{"compound": "NiMn2(PO4)3", "space_group": "C2", "method": "r²SCAN+U", "∂E_g/∂p [meV/GPa]": 3.0, "computed slope of E_g versus the natural logarithm of volume [eV]": -0.44, "computed dE_g^dir/d ln V [eV]": -0.38, "relative change in magnetic moment per unit volumetric strain, (dM/M)/(dV/V)": 0.27, "bulk modulus B [GPa]": 147}
{"compound": "Ba4SnF10", "space_group": "I4/m", "method": "r2SCAN", "∂E_g/∂p [meV/GPa]": -18.0, "computed slope of E_g versus the natural logarithm of volume [eV]": 1.16, "computed dE_g^dir/d ln V [eV]": 1.00, "bulk modulus B [GPa]": 64.1}
{"compound": "cubic BaTiO3", "space_group": "Pm-3m", "observed": "bulk modulus 200 GPa (cubic perovskite)", "method": "r2SCAN", "∂E_g/∂p [meV/GPa]": 13.9, "computed slope of E_g versus the natural logarithm of volume [eV]": -2.51, "computed dE_g^dir/d ln V [eV]": -1.42, "bulk modulus B [GPa]": 181}
{"compound": "Y2Cu(SO4)2(TeO3)2", "space_group": "P-1", "method": "r2SCAN", "∂E_g/∂p [meV/GPa]": 35.4, "computed slope of E_g versus the natural logarithm of volume [eV]": -2.03, "computed dE_g^dir/d ln V [eV]": -2.05, "relative change in magnetic moment per unit volumetric strain, (dM/M)/(dV/V)": -0.08, "bulk modulus B [GPa]": 57.4}
{"compound": "RbPSe3", "space_group": "P3121", "method": "r²SCAN+rVV10", "∂E_g/∂p [meV/GPa]": -92.1, "computed slope of E_g versus the natural logarithm of volume [eV]": 1.61, "computed dE_g^dir/d ln V [eV]": 1.76, "bulk modulus B [GPa]": 17.4}
{"compound": "GeAsS", "space_group": "Pnna", "method": "r²SCAN+rVV10", "∂E_g/∂p [meV/GPa]": -60.4, "computed slope of E_g versus the natural logarithm of volume [eV]": 1.37, "computed dE_g^dir/d ln V [eV]": 2.13, "bulk modulus B [GPa]": 22.6}
{"compound": "CaZrF6", "space_group": "Cmme", "observed": "CaZrF6 (Fm-3m): bulk modulus 37 GPa (300 K)", "method": "r2SCAN", "∂E_g/∂p [meV/GPa]": 13.4, "computed slope of E_g versus the natural logarithm of volume [eV]": -1.31, "computed dE_g^dir/d ln V [eV]": -1.31, "bulk modulus B [GPa]": 97.7}
{"compound": "In7Br9", "space_group": "Pa-3", "method": "r²SCAN+rVV10", "∂E_g/∂p [meV/GPa]": -230, "computed slope of E_g versus the natural logarithm of volume [eV]": 4.15, "computed dE_g^dir/d ln V [eV]": 4.15, "bulk modulus B [GPa]": 18.1}
{"compound": "InAlSe2", "space_group": "C2/c", "method": "r²SCAN+rVV10", "∂E_g/∂p [meV/GPa]": -226, "computed slope of E_g versus the natural logarithm of volume [eV]": 4.97, "computed dE_g^dir/d ln V [eV]": 7.05, "bulk modulus B [GPa]": 22.0}
{"compound": "NH4BAsO4F", "space_group": "Cc", "method": "r²SCAN+rVV10", "∂E_g/∂p [meV/GPa]": 60.9, "computed slope of E_g versus the natural logarithm of volume [eV]": -2.38, "computed dE_g^dir/d ln V [eV]": -2.38, "bulk modulus B [GPa]": 39.2}
{"compound": "C3H9Br3P2", "space_group": "P21/c", "method": "r²SCAN+rVV10", "∂E_g/∂p [meV/GPa]": 5.9, "computed slope of E_g versus the natural logarithm of volume [eV]": -0.07, "computed dE_g^dir/d ln V [eV]": -0.17, "bulk modulus B [GPa]": 11.5}
{"compound": "α-Zn3V2O8", "observed": "bulk modulus 115 GPa (powder, high-pressure XRD to 15 GPa)", "method": "r2SCAN", "∂E_g/∂p [meV/GPa]": -6.4, "computed slope of E_g versus the natural logarithm of volume [eV]": 0.83, "computed dE_g^dir/d ln V [eV]": 0.88, "bulk modulus B [GPa]": 130}
{"compound": "InCr(BF4)F2", "space_group": "P1", "method": "r²SCAN+U", "∂E_g/∂p [meV/GPa]": -151, "computed slope of E_g versus the natural logarithm of volume [eV]": 2.00, "computed dE_g^dir/d ln V [eV]": 2.48, "relative change in magnetic moment per unit volumetric strain, (dM/M)/(dV/V)": 0.01, "bulk modulus B [GPa]": 13.3}
{"compound": "Sr2NiIrO6", "space_group": "P21/c", "method": "r²SCAN+U", "∂E_g/∂p [meV/GPa]": -2.5, "computed slope of E_g versus the natural logarithm of volume [eV]": 0.38, "computed dE_g^dir/d ln V [eV]": 0.35, "relative change in magnetic moment per unit volumetric strain, (dM/M)/(dV/V)": 0.15, "bulk modulus B [GPa]": 150}
{"compound": "Ca4SbNSe", "space_group": "Cmcm", "method": "r²SCAN+rVV10", "∂E_g/∂p [meV/GPa]": -46.2, "computed slope of E_g versus the natural logarithm of volume [eV]": 2.54, "computed dE_g^dir/d ln V [eV]": 2.17, "bulk modulus B [GPa]": 54.9}
{"compound": "La3Ag3Sb4", "space_group": "I-43d", "method": "r²SCAN+rVV10", "∂E_g/∂p [meV/GPa]": -4.2, "computed slope of E_g versus the natural logarithm of volume [eV]": 0.30, "computed dE_g^dir/d ln V [eV]": -1.05, "bulk modulus B [GPa]": 71.8}
{"compound": "ordered BaTe0.5Se0.5", "space_group": "P4/mmm", "method": "r²SCAN+rVV10", "∂E_g/∂p [meV/GPa]": -53.3, "computed slope of E_g versus the natural logarithm of volume [eV]": 1.91, "computed dE_g^dir/d ln V [eV]": 1.91, "bulk modulus B [GPa]": 35.8}
{"compound": "Ag2PtF6", "space_group": "P42/mnm", "method": "r2SCAN", "∂E_g/∂p [meV/GPa]": -41.6, "computed slope of E_g versus the natural logarithm of volume [eV]": 2.09, "computed dE_g^dir/d ln V [eV]": 1.98, "bulk modulus B [GPa]": 50.3}
{"compound": "SrYCu2O5", "space_group": "P4/mmm", "method": "r2SCAN", "∂E_g/∂p [meV/GPa]": -5.4, "computed slope of E_g versus the natural logarithm of volume [eV]": 0.76, "computed dE_g^dir/d ln V [eV]": -0.67, "relative change in magnetic moment per unit volumetric strain, (dM/M)/(dV/V)": 0.72, "bulk modulus B [GPa]": 141}
{"compound": "PKU-5 (Al4B6O15)", "method": "r2SCAN", "∂E_g/∂p [meV/GPa]": 49.4, "computed slope of E_g versus the natural logarithm of volume [eV]": -5.08, "computed dE_g^dir/d ln V [eV]": -4.92, "bulk modulus B [GPa]": 103}
{"compound": "LaBiCu2O2Te2", "space_group": "P4mm", "method": "r2SCAN", "∂E_g/∂p [meV/GPa]": 65.9, "computed slope of E_g versus the natural logarithm of volume [eV]": -4.64, "computed dE_g^dir/d ln V [eV]": -4.94, "bulk modulus B [GPa]": 70.4}
{"compound": "Cu2GaAsSe4", "space_group": "I-42m", "method": "r2SCAN", "∂E_g/∂p [meV/GPa]": -29.2, "computed slope of E_g versus the natural logarithm of volume [eV]": 1.91, "computed dE_g^dir/d ln V [eV]": 0.25, "bulk modulus B [GPa]": 65.4}
{"compound": "Fr2KNbTe4", "space_group": "I-42m", "method": "r²SCAN+rVV10", "∂E_g/∂p [meV/GPa]": -56.5, "computed slope of E_g versus the natural logarithm of volume [eV]": 0.75, "computed dE_g^dir/d ln V [eV]": 0.75, "bulk modulus B [GPa]": 13.3}
{"compound": "CaLaAl3O7", "space_group": "Cmm2", "method": "r2SCAN", "∂E_g/∂p [meV/GPa]": 25.2, "computed slope of E_g versus the natural logarithm of volume [eV]": -3.00, "computed dE_g^dir/d ln V [eV]": -3.07, "bulk modulus B [GPa]": 119}